## BaSrZnWO6 (space group F-43m)
r²SCAN+rVV10 results
E_form: -2.8 eV per atom

## NbReIrGa (space group F-43m)
DFT-r2SCAN results
E_form: -0.4 eV per atom

## PbV2O6 (space group C2/m)
r²SCAN+rVV10 results
E_form: -2.3 eV per atom
experimental value: PbV2O6 (Pnma): formation enthalpy -1842 kJ/mol, or -2.121 eV/atom (room-temperature solution calorimetry)

## LiB5C (space group P212121)
r²SCAN+rVV10 results
E_form: -0.1 eV per atom

## MgZr2CF4 (space group P-3m1)
r²SCAN+rVV10 results
E_form: -2.9 eV per atom

## Li2MgPt (space group F-43m)
DFT-r2SCAN results
E_form: -0.5 eV per atom

## SbAsS3 (space group C2)
r²SCAN+rVV10 results
E_form: -0.2 eV per atom

## Ca2AgTa3O10 (space group I-4m2)
DFT-r2SCAN results
E_form: -2.9 eV per atom

## PdP2Br4 (space group Immm)
rev-vdW-DF2 results
E_form: -0.2 eV per atom

## Sr2IrAl (space group P-6m2)
DFT-r2SCAN results
E_form: -0.5 eV per atom

## NaHoIn6 (space group Fm-3m)
DFT-r2SCAN results
E_form: -0.3 eV per atom

## ZnSb2 (space group P4_2/mnm)
r²SCAN+rVV10 results
E_form: 0.1 eV per atom

## KAg5Se (space group P4/nmm)
r²SCAN+rVV10 results
E_form: -0.3 eV per atom

## K3Li3Be5F16 (space group P-1)
r²SCAN+rVV10 results
E_form: -3.3 eV per atom

## Sr2Y5As5 (space group I4/mmm)
r²SCAN+rVV10 results
E_form: -1.5 eV per atom

## Li5Nb5W3O24 (space group R3)
DFT-r2SCAN results
E_form: -2.6 eV per atom